Simulation summary

NaSrCO3F [P-6m2] was studied in PBEsol+D3, where its calculated band gap equals 3.5 eV. Nb2VMo [P4/mmm, no. 123] was studied in DFT (PBEsol) (remark: without LO-TO splitting), where its highest zone-center phonon frequency equals 266 cm-1. Experimentally, unstrained CdS (P63mc) has a volume of 25.12 Å³/atom (diffraction). wurtzite cadmium sulfide [P6_3mc, no. 186] (uniaxial strain ε = -0.75% along [1-100]) was studied in r2SCAN meta-GGA, where its volume equals 25 Å³/atom. Within r2SCAN meta-GGA, Ru2CuAl3 [Cmmm, no. 65] (at 7.5 GPa) is found to have a density of states within about 0.2 eV of the Fermi level of 0.284 states/eV per atom.